Computed values

## hexagonal Sc2TeS (space group P63/mmc)
PET-MAD-S 1.6 (machine-learned potential) results
lowest optical phonon at the zone centre (negative if imaginary): 81.61 cm⁻¹

## KNa4Br5 (space group R-3m)
PBEsol results
hole mass (harmonic mean over directions): 1.428 m_e
shear modulus (Hill average): 11.03 GPa
Young's modulus (Hill average): 27.95 GPa
elastic constant C11: 33.11 GPa
elastic constant C12: 11.80 GPa

## Mg2CdHgZn2Te6 (space group P2), -2.4% biaxial strain in the (001) plane
HSE06 results
calculated smallest direct gap: 1.251 eV
energy relative to the unstrained cell: 9.259 meV/atom
mean in-plane stress, positive in tension: -2.183 GPa

## wurtzite aluminum antimonide, (0001)-plane biaxial strain: -2.25%, cell clamped out of plane
PBEsol results
energy relative to the unstrained cell: 13.07 meV/atom
mean in-plane stress, positive in tension: -3.283 GPa

## monoclinic MoSSe (space group Cm), (100)-plane biaxial strain: +2.25%, cell clamped out of plane
GW (G0W0@r2SCAN) results
calculated band gap: 1.08 eV
observed: MoSSe (Janus 1H monolayer, P3m1): optical gap 1.75 eV (monolayer, 77 K, photoluminescence)

## Ca2ScO3Cl (space group P4/nmm)
r²SCAN results
mean electron mass: 0.61 electron masses

## tetragonal PbCo2La2Si (space group P4mm)
N12 results
net moment: 0.17 μB per atom

## triclinic CdBeGeS3O (space group P1), +2% equibiaxial strain in (010)
HLE17 results
calculated smallest direct gap: 2.551 eV

## zinc-blende indium nitride, -2.4% axial strain in the [111] direction
PBEsol on HSE06 bands+SOC results
remark: doubtful
hole mobility at 300 K (mean over directions): 199.6 cm²/(V s)
hole mobility at 300 K (along the stress): 456.8 cm²/(V s)
hole mobility at 300 K (across the stress, on average): 71.07 cm²/(V s)
observed: unstrained InN (wurtzite, P63mc): hole mobility 30 cm²/(V s) (300 K)

## MgZn4S3Se2 (space group R3m), +3.6% uniaxial strain along [1-100]
PBEsol+D3(BJ) results
energy relative to the unstrained cell: 6.683 meV/atom
uniaxial stress, positive in tension: 2.697 GPa

## monoclinic Mg2Sb3As (space group C2)
r²SCAN results
mean electron mass: 0.25 electron masses

## tetragonal Ga3Co2Ni (space group P4/mmm)
r²SCAN results
lowest optical phonon at the zone centre (negative if imaginary): 113.3 cm⁻¹

## monoclinic GaCdCuS3 (space group Cm), -1.5% equibiaxial strain in (001)
PET-OMAD-S (machine-learned potential) results
volume: 20.0 Å³ per atom

## hexagonal ScCaKF6 (space group P-6)
r²SCAN results
elastic Debye temperature: 486.2 K

## rhombohedral ScGa5InN7 (space group R3m)
PBEsol results
energy of formation: -0.60 eV per atom

## Rb2P3N3 (space group Fmmm)
PBEsol results
remark: doubtful: the gap is so narrow that the bands may be inverted
hole mass (harmonic mean over directions): 0.353 m_e